Computed values

Compound & Space group & System & experiment & Theory & Remark & Highest-frequency Γ mode without LO–TO splitting [cm^-1] \\
\hline
Mn$_{2}$SnS$_{4}$ & Cmmm & under +2.25% shear between [010] and [100] & - & HSE06 & without LO-TO splitting & 312 \\
Pb2Zn3S3Se2 & R3m & on the lattice of Hg2Zn3S3Se2 & - & PET-MAD-S 1.6 (machine-learned potential) & without LO-TO splitting & 331 \\
monoclinic WO$_{3}$ & P2$_{1}$/c & -1% uniaxial deformation along [100] & - & PBEsol & without LO-TO splitting & 1063 \\
SrScZn$_{2}$Ga$_{2}$ & P$\bar{3}$m1 & - & - & LDA & without LO-TO splitting & 242 \\
InGa$_{3}$Sb$_{2}$As$_{2}$ & R3m & - & - & PET-MAD-S 1.6 (machine-learned potential) & without LO-TO splitting & 258 \\
K$_{2}$TeBr$_{4}$I$_{2}$ & I4/m & +3% biaxial strain parallel to (001), zero out-of-plane strain & - & r2SCAN & without LO-TO splitting & 173 \\
α-As$_{2}$Te$_{3}$ & - & - & highest zone-centre phonon 200 cm⁻¹ (alpha, monoclinic, powder, 300 K, Raman spectroscopy) & PET-MAD-S 1.6+D3(BJ) (machine-learned potential) & without LO-TO splitting & 200 \\
Y$_{3}$GaN & Pm$\bar{3}$m & - & - & SevenNet-0 (machine-learned potential) & without LO-TO splitting & 296 \\
Ag2PbBr4 & C2/m & -0.75% biaxial strain in the (010) plane & - & PBEsol & without LO-TO splitting & 162 \\
NbWMo$_{2}$ & Imm2 & - & - & PET-OMAD-S (machine-learned potential) & without LO-TO splitting & 266 \\
Cu$_{2}$NiSiO$_{4}$ & P2/m & +1.6% uniaxial deformation along [001] & - & PBEsol & without LO-TO splitting & 751 \\
Cd$_{3}$Zn$_{3}$S$_{4}$Se$_{2}$ & P3m1 & - & - & PBEsol & without LO-TO splitting & 330 \\
IrPtSi$_{2}$ & Pmc2$_{1}$ & - & - & PBEsol & without LO-TO splitting & 445 \\
MgSc2SiO6 & R-3 & - & - & r2SCAN & without LO-TO splitting & 763 \\
HfAuIn & F-43m & - & - & PBEsol & without LO-TO splitting & 163 \\
GaSiP & R3m & - & - & PET-OMAD-S (machine-learned potential) & without LO-TO splitting & 490 \\